r²SCAN predicts that Sc2TaNbO8 in P2 has a calculated band gap of 4.15 eV.
r²SCAN+rVV10 predicts that PbIn2O4 in R-3m has a mass per unit volume of 7.438 g/cc, an average distance from each atom to its closest neighbor of 2.125 Å, a unit-cell parameter a of 3.718 Å, a cell parameter along the c axis of 28.02 Å and an average distance from the Pb site to its 6 nearest neighbors of 2.532 Å.
r²SCAN predicts that ZrCrCu in P4/nmm (remark: not the ground state; doubtful) has an enthalpy of formation of 0.27 eV per atom.
DD-PBE0 predicts that KNbO3 in Pm-3m (under uniaxial strain of +1% in the [001] direction) has a calculated band gap of 2.70 eV.
GGA-PBEsol predicts that RuCo2GeSi2 in Amm2 (remark: doubtful: the average over energy may be far from the value at the Fermi level itself, and can even change the other way) has an electronic density of states near the Fermi level (within about 0.2 eV) of 0.610 states/eV per atom.
r²SCAN gives pyrochlore Y2Ru2O7 (under uniaxial strain of -1.5% in the [001] direction) a mass per unit volume of 6.264 g/cc, an average distance from each atom to its closest neighbor of 2.053 Å, a shortest Y–neighbor distance in the first coordination shell of 2.196 Å, a longest Y–neighbour distance in the first coordination sphere of 2.439 Å and a ⟨ε_⊥⟩ of 0.454 %.
PBEsol+SOC predicts that Ba2CoUO6 in Fm-3m has a magnetic moment of 0.30 μ_B/atom.
LDA predicts that Fe6InSb in P4/mmm (+3.6% (001) biaxial strain) has an atomic volume of 12.7 Å^3/atom.
HSE06+D3 gives SnPt2SSe5 in P3m1 (-2.4% (0001) biaxial strain) a strain component in the direction normal to (0001) of 4.223 %.
optB88-vdW predicts that Pd3Al in Pm-3m (using the Pd3Sn cell parameters) has an electronic density of states near the Fermi level (within about 0.2 eV) of 0.868 states/eV per atom and an average electron speed at the Fermi level of 3.218 10⁵ m/s.
WC gives Zn4Te2SSe in Cm a calculated lowest direct bandgap of 0.823 eV.
HISS gives AlGaP2Te4Se4 in P1 a calculated lowest direct bandgap of 1.752 eV.
LDA gives VMo2TaSe8 in P3m1 an electronic density of states near the Fermi level (within about 0.4 eV) of 0.353 states/eV per atom, a DOS spin polarization near E_F of -5.19 % and a largest local spin magnetic moment μ_spin of 0.727 μ_B.
r²SCAN gives Ga5Al3N8 in Amm2 an average electron effective mass of 0.23 m_0.
HLE17 predicts that C8H6S2 in P21/c (uniaxial ε_[001] = +1.5%, ε_⊥ = 0) has a calculated band gap of 2.82 eV.
r²SCAN gives NiZrGeAs in P4/nmm (remark: doubtful: it includes the strain energy of another functional's geometry) an enthalpy of formation of -0.75 eV per atom.
BLYP gives Ru3NiAl4 in Cmmm (under uniaxial strain of -0.8% in the [001] direction) an electronic density of states near the Fermi level (within about 0.2 eV) of 0.493 states/eV per atom.
Measurements on unstrained SiO2 (P42/mnm) find an optical gap of 8.75 eV (single crystal, 290 K, optical absorption threshold). MVS gives alpha-quartz SiO2 (+4.5% [0001]/[11-20] shear strain) a calculated lowest direct bandgap of 7.251 eV.
GGA-PBEsol predicts that Cs2HgSe2 in C2/m (-1.2% (001) biaxial strain) has a m_h* (harmonic average over directions) of 0.737 m_0, a ΔE vs. the undeformed cell of 0.956 meV/atom and a direction-averaged in-plane stress σ_ip (positive for tension) of -0.280 GPa.
GLLB-SC predicts that Na2ZnBr4 in Cmmm (+1% biaxial strain in the (001) plane) (remark: doubtful) has a m_h* (harmonic average over directions) of 1.379 m_0.
When unstrained ZrTe5 (Cmcm) is measured, the band gap is 0.04 eV (255 K, ARPES). SCAN+rVV10 gives ZrTe5 in Cmcm (under uniaxial strain of -1.5% in the [001] direction) a calculated band gap of 0.00 eV.
SCAN+rVV10 gives Cs4KCuO2Se in P4/mmm an atomic volume of 33.9 Å^3/atom.
sX-LDA predicts that CoSnTe in P21/c has a calculated band gap of 0.00 eV.
r²SCAN gives In5BAlN7 in R3m an atomic volume of 11.0 Å^3/atom.
r²SCAN predicts that AgCu3Zn4 in P4/mmm (+1.5% uniaxial strain along [001]) has a unit-cell parameter a of 3.947 Å, a cell parameter along the c axis of 6.815 Å, a mass per unit volume of 8.760 g/cc, an average distance from each atom to its closest neighbor of 2.575 Å and a longest Ag–neighbour distance in the first coordination sphere of 2.791 Å.
GGA-PBEsol predicts that HfZr3Ti3Tl in P3m1 has an enthalpy of formation of 0.02 eV per atom.
Experimentally, unstrained ZrSi2 (Cmcm) has a refractive index of 3.544. r²SCAN predicts that C49 ZrSi2 (under uniaxial strain of +1.5% in the [100] direction) has a reflectance at 589 nm of 52.55 %, a refractive index at 589 nm of 4.301, an extinction coefficient k at 589 nm of 2.856, a refractive index at 193 nm of 1.689 and an extinction coefficient k at 193 nm of 2.982.
HSE predicts that CaFeCoC2 in I-4m2 has an electronic density of states near the Fermi level (within about 0.2 eV) of 0.194 states/eV per atom, a modulus of rigidity (Hill average) of 87.08 GPa, an isotropic Young's modulus in the Voigt–Reuss–Hill (VRH) scheme of 218.0 GPa, a c11 of 424.7 GPa, a c12 of 93.23 GPa and a c13 of 45.57 GPa.
GGA-PBEsol predicts that CoTaMo4 in Cmmm (on the lattice of TiTaMo4) has an electronic density of states near the Fermi level (within about 0.2 eV) of 1.042 states/eV per atom, a DOS spin polarization near E_F of 8.76 % and a largest local spin magnetic moment μ_spin of 1.472 μ_B.
GGA-PBEsol gives HgGa2O2Se2 in P1 an incompressibility of 49 GPa.
r²SCAN gives TiIrSi in Pnma (under an applied pressure of 10 GPa) an electronic density of states near the Fermi level (within about 0.4 eV) of 0.587 states/eV per atom.
Experiment gives C46H54Si2 (P-1) a volume of 9.48 Å³/atom (123 K, diffraction). r²SCAN+D3(BJ) predicts that C46H54Si2 in P-1 (remark: doubtful: the cell isn't fully relaxed) has an atomic volume of 9.1 Å^3/atom.